When KScSeTe [R3m] is calculated with HSE06, the volume is 29.2 Å³/atom.

When La3ScI4Br4 [Cm] is calculated with HSE06+D3(BJ), the volume is 33.6 Å³/atom.

We ran MACE-MPA-0 (machine-learned potential) on Y3Al3In2N8 [P2/m] and found that its volume is 12.4 Å³/atom.

When SiGe [P21] is calculated with MACE-MPA-0 (machine-learned potential), the volume is 20.1 Å³/atom.

In the lab, CuNb2O6 (Pbcn) shows a volume of 11.26 Å³/atom (diffraction). We ran PBEsol on CuNb2O6 (copper niobate) [P-1] (remark: not the ground state) and found that its volume is 12.4 Å³/atom.

When InGa2Te3 [Cm] is calculated with rVV10, the volume is 33.1 Å³/atom.

When VCoGe [Pnma] is calculated with r2SCAN, the volume is 12.6 Å³/atom.

Measurements on Tm (P63/mmc) find a volume of 30.27 Å³/atom (diffraction). We ran CHGNet 0.3.0 (machine-learned potential) on Tm [Fm-3m] and found that its volume is 30.2 Å³/atom.

When Sr2Pt4Si3 [I-4m2] is calculated with PET-OMAD-S (machine-learned potential), the volume is 19.0 Å³/atom.

We ran SevenNet-0 (machine-learned potential) on Sc5In4Ga [P4/mmm] and found that its volume is 22.0 Å³/atom.

We ran rVV10 on BTeS [P-1] and found that its volume is 25.9 Å³/atom.

When MgLa2SiO6 [I4/m] is calculated with PBEsol, the volume is 10.9 Å³/atom.